First-principles data

compound; symmetry; system; observed; functional; remark; result
Co; #227; -; Co (P63/mmc): Debye temperature = 440 K (calorimetric, Debye fit near T = 0.3 theta); PET-OMat-S (machine-learned potential); -; Debye characteristic temperature from elastic data 444.4 K
GeYInSe₄; #119; -; -; GGA-PBE; doubtful; electronic density of states near the Fermi level (within about 0.2 eV) 0.216 states/eV per atom
Ba₃SrTa₂O₉; #164; -; Ba3SrTa2O9 (P63/mmc): volume = 16.34 Å³/atom (diffraction); DFT-LDA; -; volume per atom 15.0 A^3/atom
Ni₄TiSiO₈; #216; -0.8% uniaxial strain along [001]; -; SevenNet-l3i5 (machine-learned potential); -; "E_strain 0.351 meV/atom; uniaxial tensile stress (negative in compression) -1.389 GPa"
YbGeP2; P3m1; -; -; GGA-PBEsol; doubtful: the cell's symmetry or starting geometry may have kept it from a lower structure; volume per atom 23.7 A^3/atom
CuAu-ordered GaAlN2; P-4m2; -; -; GW (G0W0 from PBE); -; calculated bandgap 4.09 eV
K5AgTe3; P-62m; -; -; DFT-LDA; -; volume per atom 40.1 A^3/atom
Pb₃Si; #156; -; -; PET-OMat-S (machine-learned potential); doubtful: it relaxed to a cell whose proportions differ from the given one's by over 8%; volume per atom 36.5 A^3/atom
rocksalt HfN; #225; -; volume = 11.53 Å³/atom (diffraction); GGA-PBEsol; -; volume per atom 11.4 A^3/atom
Li₄AgI₅; #139; -; -; vdW-DF-cx; -; formation energy per atom -1.46 eV/atom
ordered Cd₀.₂₅Zn₀.₇₅Se₀.₅Te₀.₅; #6; -; -; Stillinger-Weber (force field); -; "arithmetic mean of the Voigt and Reuss shear moduli 28.52 GPa; E_VRH 74.45 GPa"
GeSi₂N₄; #11; -; -; GGA-PBEsol; -; directional harmonic mean hole mass ⟨1/mh*⟩⁻¹ 1.112 m₀
La₂Au₄GaSb; #166; +2.4% biaxial strain in the (10-10) plane, other dimensions held; -; PW91; doubtful; electronic density of states near the Fermi level (within about 0.2 eV) 0.408 states/eV per atom
ordered In₀.₄Al₀.₆As; #5; -1.5% biaxial strain in the (001) plane; -; GGA-PBEsol; -; "lattice parameter along the a axis 12.84 Å; b 5.752 Å; lattice parameter c 9.167 Å; volumetric mass density 4.662 g/cm3; mean distance to the closest neighbouring atom 2.477 Å; d_min(As–first shell) 2.440 Å"
TaW; Pm-3m; -; -; EAM (force field); -; bulk modulus K 243 GPa
rutile MoO2; P42/mnm; on the lattice of PtO2; -; r2SCAN meta-GGA; doubtful; electronic density of states near the Fermi level (within about 0.2 eV) 0.175 states/eV per atom
LiCuCl₂; #31; -; -; GGA-PBE; -; me* 0.39 m₀
Cs₂LiBiCl₆; #123; -; -; PBE+D3(BJ); -; me* 0.21 m₀
SrSnSi₂; #123; at 0.5 GPa; -; GGA-PBE; doubtful; "electronic density of states near the Fermi level (within about 0.2 eV) 0.531 states/eV per atom; mean Fermi velocity ⟨vF⟩ 5.439 10⁵ m/s"
NaNbO₃; #62; -; -; GGA-PBEsol; -; "softest optical mode frequency at q = 0 (negative if unstable) -154.8 cm⁻¹; orientationally averaged electronic relative permittivity εr,∞ 6.282; orientationally averaged refractive index in the long-wavelength limit 2.506"
K₂Sb₂HfS₆; #147; -; -; MACE-MPA-0 (machine-learned potential); -; formation energy per atom -0.96 eV/atom
B6N5As; R32; at 3 GPa; -; rev-vdW-DF2; -; me* 0.66 m₀
WN; #194; +3% biaxial strain in the (0001) plane, other dimensions held; -; PET-OMat-S (machine-learned potential); -; "E_strain 48.55 meV/atom; direction-averaged in-plane stress σip (positive for tension) 23.19 GPa"
Ga3NSb2; Imm2; -; -; GGA-PBE; -; "volumetric mass density 5.727 g/cm3; mean distance to the closest neighbouring atom 2.234 Å; lattice parameter along the a axis 3.984 Å; b 12.08 Å; lattice parameter c 5.625 Å; average N-site bond length (4 nearest neighbors) 2.086 Å"
ordered Sc₀.₂₅Al₀.₂₅Ga₀.₅N; #160; +0.8% biaxial strain in the (0001) plane; -; GGA-PBE; -; (0001) out-of-plane strain -0.261 %
SnTa2CGe2; I-4m2; -; -; PET-OMat-S (machine-learned potential); -; "elastic stiffness coefficient c11 88.03 GPa; elastic stiffness coefficient c12 106.1 GPa; elastic stiffness coefficient c13 92.54 GPa; elastic stiffness coefficient c33 108.5 GPa; elastic stiffness coefficient c44 27.23 GPa"
CoCu; #187; -; -; EAM (force field); -; volume per atom 11.5 A^3/atom
MoAlN₂; #123; -; -; GGA-PBE; doubtful; "electronic density of states near the Fermi level (within about 0.2 eV) 0.473 states/eV per atom; mean Fermi velocity ⟨vF⟩ 5.675 10⁵ m/s"
ScGaAlN3; P3m1; -; -; GGA-PBEsol; doubtful; orientationally averaged electronic relative permittivity εr,∞ 6.039
RuAsP; Pmn21; -1.5% uniaxial strain along [001]; unstrained RuAsP (loellingite, Pnnm): density = 7.41 g/cm³ (298 K); GGA-PBE; -; "lattice parameter along the a axis 2.954 Å; b 5.350 Å; lattice parameter c 5.993 Å; volumetric mass density 7.257 g/cm3; mean distance to the closest neighbouring atom 2.346 Å; d_min(Ru–first shell) 2.327 Å"
LaLuAl2O6; P-3m1; +2.25% biaxial strain in the (11-20) plane, other dimensions held; -; r2SCAN meta-GGA; -; "mean distance to the closest neighbouring atom 1.962 Å; d_min(Al–first shell) 1.805 Å; maximum first-shell bond length around aluminum 1.829 Å"
SrRuO3; Imma; -; -; SevenNet-0 (machine-learned potential); -; formation energy per atom -1.80 eV/atom